Computed values

Within DFT (LDA), TiW(100) surface (Cmmm, #65) (6.3-Å-thick slab) is found to have a γ$_{surf}$ of 3.15 J/m^2. The (110) surface of zinc-blende GaAs (F-43m) (16.3 Å film) was studied in HSE06@PBE, where its E$_{vac}$ − E$_{CBM}$ equals 4.00 eV. In the lab, it shows an electron affinity of 4.07 eV (single crystal, (110) face, photoelectric threshold minus gap). Within DFT (LDA), a neutral Zr monovacancy in HfZrSe$_{2}$Te$_{2}$ (P2/m, #10) (24-atom supercell, referenced to the pure elements) (remark: doubtful: it includes the strain energy of another functional's geometry) is found to have a defect formation energy of 5.13 eV. 3R-AgAlO$_{2}$(11$\bar{2}$0) surface (7.3-Å-thick slab) was studied in DFT-PBEsol, where its ionization energy equals 5.39 eV. SiSn (P$\bar{6}$m2, #187) was studied in DFT (LDA), where its computed electronic gap between occupied and empty levels equals 0.081 eV. hexagonal CdTe(11$\bar{2}$0) surface (7.0-Å-thick slab) was studied in PBE+D3(BJ), where its ionization energy equals 5.48 eV. In the lab, CdTe (F-43m) shows an ionisation energy of 5.8 eV. A two-dimensional crystal of WMoTe$_{4}$ (Cm, #8) (3 monolayers) was studied in hybrid DFT (HSE06) (remark: doubtful), where its E$_{vac}$ − E$_{CBM}$ equals 3.71 eV. Within MACE-MPA-0 (machine-learned potential), Li$_{4}$Zn$_{4}$As$_{3}$P (P$\bar{4}$3m, #215) is found to have a shear modulus (VRH average) of 35.70 GPa, a Young's modulus (Voigt–Reuss–Hill average) of 90.12 GPa, an ω$_{max}$(Γ) of the simulation cell of 333.9 cm⁻¹, a mixing energy relative to LiZnP and LiZnAs in the F$\bar{4}$3m structure of 1.286 meV/atom, an isotropic Poisson ratio (VRH) of 0.262 and a longitudinal sound velocity v$_{l}$ (polycrystalline) of 5.045 km s⁻¹. Tl$_{4}$Al$_{4}$P$_{4}$Sb$_{3}$As (P3m1, #156) was studied in PBEsol+D3(BJ), where its DOS near E$_{F}$ (about ±0.4 eV) equals 0.174 states/eV per atom. Hf on the Ti site (next to 3 Ge and 7 Si) in Ti$_{2}$GeSi$_{3}$ (C2, #5) (1 of 12 replaced) was studied in DFT (r2SCAN), where its DOS near E$_{F}$ (about ±0.4 eV) equals 0.332 states/eV per atom. Within vdW-DF2, a sheet of HfZrS6 is found to have an E$_{vac}$ − E$_{CBM}$ of 5.04 eV. Within DFT (r2SCAN), a neutral N monovacancy (site 1 of 6) in HfZrN$_{2}$ (Pm, #6) (24 atoms per supercell) is found to have a DOS near E$_{F}$ (about ±0.4 eV) of 0.311 states/eV per atom. W3Au5 (Im-3m) was studied in optB88-vdW, where its DOS near E$_{F}$ (about ±0.4 eV) equals 1.105 states/eV per atom. wurtzite CdS(11$\bar{2}$0) surface (8.4-Å-thick slab) was studied in HSE06@PBE, where its ionization energy equals 6.80 eV. In the lab, CdS (P63mc) shows an ionisation energy of 7.26 eV (photoemission). A neutral Ru antisite on the Zr site in CsCl-type ZrRu (32 atoms per supercell) was studied in optB86b-vdW, where its DOS near E$_{F}$ (about ±0.4 eV) equals 0.516 states/eV per atom. Within DFT-PBEsol, CoFe(110) surface (Pm$\bar{3}$m, #221) (6.0-Å-thick slab) is found to have an electron work function of 4.96 eV. Within DFT-PBEsol, ilmenite-type MgGeO$_{3}$(11$\bar{2}$0) surface (7.4-Å-thick slab) is found to have a nearest-neighbor distance averaged over all atoms of 1.878 Å, a distance between the top and bottom atomic planes of the slab of 6.692 Å and a minimum distance between any two atoms of 1.790 Å. A two-dimensional crystal of HfSTe (P3m1, #156) (1L nanosheet) was studied in PBE+D3(BJ), where its cleavage energy E$_{cl}$ equals 0.43 J/m^2. Within BLYP, HfTiGeSiO$_{8}$ (Pm, #6) (remark: doubtful: it includes the strain energy of another functional's geometry) is found to have a mixing energy relative to HfGe$_{2}$SiO$_{8}$ and HfTi$_{2}$SiO$_{8}$ in the Pm structure of -3.018 meV/atom. A two-dimensional crystal of Sc$_{2}$Ge$_{2}$S$_{5}$ was studied in DFT-PBE, where its ionization energy equals 5.97 eV. Pt$_{4}$GeSi(100) surface (C2/m, #12) (13.3-Å-thick slab) was studied in DFT (LDA), where its computed band-gap energy equals 0.00 eV. SrAgNiAs$_{2}$(100) surface (I$\bar{4}$m2, #119) (6.4-Å-thick slab) was studied in DFT-PBEsol, where its γ$_{surf}$ equals 0.87 J/m^2. The (11-20) surface of TiMoN2 (P-6m2) (3.5 Å film) was studied in DFT-PBEsol, where its γ$_{surf}$ equals 1.57 J/m^2. Within PBEsol+D3(BJ), Na3LiO2 (Pn-3m) (remark: doubtful: the cell and its end members may not have kept one structure) is found to have a mixing energy relative to Li$_{2}$O and Na$_{2}$O in the Fm$\bar{3}$m structure of 88.39 meV/atom. Within DFT-PBE, Hg on the Li site (site 2 of 2) in Li$_{4}$AgCl$_{5}$ (R$\bar{3}$m, #166) (1 of 12 replaced) is found to have a cell parameter a of 3.768 Å, a lattice parameter c of 45.97 Å, a mean distance between the dopant and its 6 nearest neighbours of 2.997 Å and a relative change in mean atomic volume of 3.847 %. Cr on the vanadium site in ScVSi$_{2}$S$_{2}$ (P4mm, #99) (1 of 4 replaced) was studied in LAK, where its DOS near E$_{F}$ (about ±0.4 eV) equals 0.286 states/eV per atom, its spin polarisation near the Fermi level equals 26.85 %, its net μ$_{spin}$ per cell equals 4.582 μ_B and its largest atomic spin magnetic moment equals 2.840 μ_B. Within MACE-MPA-0+D3(BJ) (machine-learned potential), the neutral O self-interstitial in CdZnIn$_{4}$O$_{8}$ (F$\bar{4}$3m, #216) (28-atom supercell, referenced to the pure elements) is found to have a defect formation energy of 1.25 eV. Within PET-MAD-S 1.6 (machine-learned potential), the (11-20) surface of Ba2PtAuAs2 (P-6m2) (4.4 Å film) is found to have a γ$_{surf}$ of 0.66 J/m^2. CsCl-type AuMg(110) surface (4.6-Å-thick slab) was studied in PBE+D3(BJ) (remark: doubtful: it includes the strain energy of another functional's geometry), where its γ$_{surf}$ equals 1.33 J/m^2. Within DFT-PBEsol, CsRb$_{7}$O$_{4}$ (P$\bar{4}$3m, #215) is found to have a V/N of 25.7 Å^3/atom. A two-dimensional crystal of ScSbSeTe$_{2}$ was studied in HSEsol (remark: doubtful), where its ionization energy equals 5.58 eV. Mg$_{4}$ZnO$_{5}$(001) surface (Immm, #71) (22.1-Å-thick slab) was studied in HSE06@PBE, where its computed band-gap energy equals 3.64 eV.